DFT results

Co8N (space group Fm-3m) / SevenNet-l3i5 (machine-learned potential) / mean atomic volume: 10.4 Å3/atom
Ag2Sb2SeTe (space group Pmc2_1), (1+1) SL / r2SCAN meta-GGA / mean atomic volume: 31.3 Å3/atom
MnNiSi (space group Pnma) / DFT (PBEsol) / mean atomic volume: 11.5 Å3/atom
GeSe4Sn (space group P222_1), (2+2) SL / DFT (PBEsol) / mean atomic volume: 28.7 Å3/atom
S2Sc3Si (space group Immm) / HSE12+SOC / mean atomic volume: 18.5 Å3/atom
BaNiS3 (space group P6_3/mmc) / MACE-MPA-0 (machine-learned potential) / mean atomic volume: 21.3 Å3/atom
CoRhSiTi (space group Cmmm), (2+2) SL / r2SCAN meta-GGA / mean atomic volume: 12.6 Å3/atom
InBiSe2 (space group R-3m) / N12 / mean atomic volume: 28.4 Å3/atom
NbS4Ta (space group P-3m1), (1+1) SL / rVV10 / mean atomic volume: 19.9 Å3/atom
Br2ILa (space group P2_1/m) / MACE-MPA-0 (machine-learned potential) / mean atomic volume: 35.0 Å3/atom
NbMoWAl (space group P4/mmm), 1 + 1 superlattice / DFT (PBEsol) / mean atomic volume: 15.7 Å3/atom
AsCdPPb (space group I2_12_12_1), (1+1) SL / PET-MAD-S 1.6 (machine-learned potential) / mean atomic volume: 28.4 Å3/atom
CrMoP2 (space group P-6m2), (2+2) SL / HSE06 hybrid DFT / mean atomic volume: 13.0 Å3/atom
FeCo2Al (space group Fm-3m) / DFT (PBEsol) / mean atomic volume: 11.1 Å3/atom
potassium ytterbium diselenide (KYbSe2) (space group P6_3/mmc) / HSE06 hybrid DFT / mean atomic volume: 28.1 Å3/atom [experiment: KYbSe2 (R-3m): volume 27.68 Å³/atom (293 K, diffraction)]
Ru3Sb2Ti2 (space group R3m) / r2SCAN meta-GGA / mean atomic volume: 16.8 Å3/atom
magnesium metasilicate post-perovskite / r2SCAN meta-GGA / mean atomic volume: 8.1 Å3/atom [experiment: MgSiO3 (Pbca): volume 10.39 Å³/atom (diffraction)]
Pt2Ag (space group P-3m1) / revTPSS / mean atomic volume: 15.4 Å3/atom
Ba2Ge4InPt2Sn (space group P4mm), (2+2) SL / r2SCAN meta-GGA / mean atomic volume: 23.5 Å3/atom
GaRhV6 (space group Pm-3) / DFT (PBEsol) / mean atomic volume: 13.2 Å3/atom
GePdPt (space group P4/nmm) / r2SCAN meta-GGA / mean atomic volume: 15.9 Å3/atom
AuCsS2 (space group P4/mbm) / r2SCAN meta-GGA / mean atomic volume: 29.6 Å3/atom
CoFeMoPt (space group P4/nmm), (1+1) SL / DFT (PBEsol) / mean atomic volume: 12.9 Å3/atom
Ag2In (space group Cmcm) / HSE06 hybrid DFT / mean atomic volume: 19.2 Å3/atom
B8CrW (space group Pmn2_1), (2+2) SL / r2SCAN meta-GGA / mean atomic volume: 8.0 Å3/atom
MgNbFe2 (space group Fm-3m) / HSE06 hybrid DFT (remark: doubtful) / mean atomic volume: 16.1 Å3/atom
Al2CuLiS4 (space group I-4) / DFT (PBEsol) / mean atomic volume: 18.8 Å3/atom
Hf3N (space group R-3c) / r2SCAN meta-GGA / mean atomic volume: 17.2 Å3/atom
RbGaAsH (space group P63mc) / HSE06 hybrid DFT / mean atomic volume: 23.2 Å3/atom
Co4Si4TiZr (space group P4/mmm), (1+1) SL / r2SCAN meta-GGA / mean atomic volume: 12.9 Å3/atom
Ti2Sb (space group P63/mmc) / r2SCAN meta-GGA / mean atomic volume: 18.2 Å3/atom
S2Se2TiZr (space group Cm), (1+1) SL / HSE06+D3(BJ) / mean atomic volume: 20.9 Å3/atom